{"compound": "CoMnSbO6", "space_group": "C2, #5", "method": "r2SCAN+U", "volumetric mass density [g/cm^3]": 5.93}
{"compound": "SnS, doped with 10^19 cm⁻³ Li, grown at 700 °C with anion share 1 and 10^−2.5 bar of hydrogen, annealed at 275 °C", "method": "VASP (PBEsol with hybrid band edges)", "remark": "hydrogen from H2 or its compound with the anion, whichever gives it the lower chemical potential", "log10 of the hole concentration in cm⁻³": 19.89, "EA − EV [eV]": 0.00139, "log10 of the solubility limit in cm⁻³": 20.39, "chemical-potential supersaturation [eV]": -0.409}
{"compound": "MgHg2CdS4", "space_group": "P-4m2, #115", "method": "r2SCAN+rVV10", "atomic volume [Å³ per atom]": 24.7}
{"compound": "AlMo6S8 (001) surface", "space_group": "P1, #1", "method": "r2SCAN meta-GGA", "surface energy per unit area [J/m²]": 0.44}
{"compound": "Tl2CuPS4", "space_group": "C222, #21", "method": "rev-vdW-DF2", "volumetric mass density [g/cm^3]": 6.01, "E_compound − E_competing phases [meV atom⁻¹]": 49}
{"compound": "Lu3InSe6", "space_group": "Fdd2", "method": "DFT (PBEsol)", "formation enthalpy [eV atom⁻¹]": -1.44}
{"compound": "1.6-micrometre layer of Al4As3Sb containing 1 × 10¹⁵ dopant atoms per cubic centimetre", "method": "DFT (PBEsol)", "formation enthalpy from the binaries [meV atom⁻¹]": 27.3}
{"compound": "Ta6Nb2Hg3C4", "space_group": "P-3m1, #164", "method": "r2SCAN meta-GGA", "net magnetization [μB per atom]": 0.00}
{"compound": "Na3GaF6", "space_group": "P2_1/c, #14", "method": "r2SCAN meta-GGA", "atomic volume [Å³ per atom]": 12.1}
{"compound": "LuSi", "space_group": "Pnma, #62", "method": "DFT (PBE)", "atomic volume [Å³ per atom]": 20.0}
{"compound": "YAH (YAlO3)", "method": "r2SCAN meta-GGA", "K0 [GPa]": 188, "lab value": "YAlO3 (Pnma): bulk modulus 192 GPa (isothermal equation of state from diffraction to 8.8 GPa)"}
{"compound": "MoN2", "space_group": "I-42d, #122", "method": "r2SCAN+rVV10", "net magnetization [μB per atom]": 0.00}
{"compound": "Pt3Sn/Pt(111) at +1.5% strain, 160 °C", "method": "VASP (RPBE)", "centre of gravity of the d band [eV]": -2.04, "lowest second-layer exchange energy [eV]": 0.23, "atop M–CO stretch frequency [1/cm]": 493, "T_des [K]": 368, "adsorbed CO coverage [ML]": 0.26}
{"compound": "BaLaRh2Si2", "space_group": "Pmma, #51", "method": "r2SCAN+rVV10", "volumetric mass density [g/cm^3]": 5.97, "cohesive energy Ec [eV atom⁻¹]": 5.51, "density of states at the Fermi level [per eV per atom]": 0.384}
{"compound": "BAs, doped with 10^19.3 cm⁻³ Be, grown at 750 °C with anion share 1 and 10^−2 bar of hydrogen, annealed at 750 °C", "method": "Our DFT code (r2SCAN)", "log10 of the hole concentration in cm⁻³": 19.30, "EA − EV [eV]": 0.0464, "chemical-potential supersaturation [eV]": 0.0618}
{"compound": "La2O2Te", "space_group": "I4/mmm, #139", "method": "r2SCAN with spin-orbit coupling", "VB-edge spin splitting Δv from r2SCAN [meV]": 0.000, "valence-band-edge Rashba constant calculated with r²SCAN [eV Å]": 0.00, "r²SCAN spin-splitting energy ΔE at the CBM [meV]": 0.000, "r2SCAN Rashba coefficient αR at the CBM [eV Å]": 0.00, "r2SCAN VBM valley splitting [meV]": 0.000}
{"compound": "B4O5S", "space_group": "P1", "method": "r2SCAN+D4", "formation enthalpy [eV atom⁻¹]": -2.19}
{"compound": "Ca2CuGaC6", "space_group": "P-6m2, #187", "method": "r2SCAN, with faces that a learned potential relaxed and DFT didn't", "formation energy of a 5 nm nanoparticle from MLIP-relaxed slabs (no DFT relaxation) [eV atom⁻¹]": -0.058}
{"compound": "gunningite (ZnSO4·H2O)", "method": "r2SCAN meta-GGA", "self-trapped hole level depth [eV]": 2.22, "self-trapping energy of the hole polaron [eV]": 0.80}
{"compound": "Zr2Al5Sn", "space_group": "P4/mmm", "system": "(101) surface", "method": "r2SCAN meta-GGA", "surface energy per unit area [J/m²]": 1.45}
{"compound": "RbNaMoO4", "space_group": "I-4", "method": "r2SCAN meta-GGA", "net magnetization [μB per atom]": 0.00}
{"compound": "1.6-micrometre layer of (GeSi)(Si) containing 2 × 10¹⁵ dopant atoms per cubic centimetre", "method": "DFT (PBEsol)", "formation enthalpy from the binaries [meV atom⁻¹]": 7.9}
{"compound": "Tl2Sb4O9", "space_group": "P3, #143", "method": "r2SCAN+rVV10", "net magnetization [μB per atom]": 0.00}
{"compound": "LaRuGe3", "space_group": "I4mm", "method": "r2SCAN+rVV10", "formation enthalpy [eV atom⁻¹]": -0.68}
{"compound": "half-Heusler FeTiTe", "system": "compare: mixture", "method": "DFT-LDA", "volume V calculated within the local density approximation (LDA) [Å³ per atom]": 15.90, "E_form calculated within the LDA [eV atom⁻¹]": -0.613}
{"compound": "BaSc6Sb4 (001) surface", "space_group": "I4/mmm, #139", "method": "DFT (PBE)", "workfunction [eV]": 2.88}
{"compound": "Cs2MgF4", "space_group": "I4/mmm, #139", "method": "r2SCAN meta-GGA", "formation enthalpy [eV atom⁻¹]": -3.34}
{"compound": "CN|Si1Ge1Si1|F at −2.1% strain with 17.8×10¹² electrons per cm²", "method": "Our DFT code (LDA, charged gate)", "Vg [V]": -2.01, "capacitive effective thickness [nm]": 1.69}
{"compound": "GaAs:Mg (N_Mg = 10^19.8 cm⁻³, T_growth = 1000 °C, anion share = 0.72)", "method": "HSE (33% exact exchange) defect energies in mass action", "log10 of the hole concentration in cm⁻³": 19.76, "log10 of the solubility limit in cm⁻³": 19.41, "chemical-potential supersaturation [eV]": 0.189}
{"compound": "SrCrO4", "space_group": "P2_1/c, #14", "method": "r2SCAN+rVV10", "net magnetization [μB per atom]": 0.00}
{"compound": "TlTeF5", "space_group": "Pbcm", "method": "r2SCAN meta-GGA", "formation enthalpy [eV atom⁻¹]": -2.22}
{"compound": "Sc3AlO6", "space_group": "R-3, #148", "method": "r2SCAN meta-GGA", "theoretical electronic band gap [eV]": 4.98}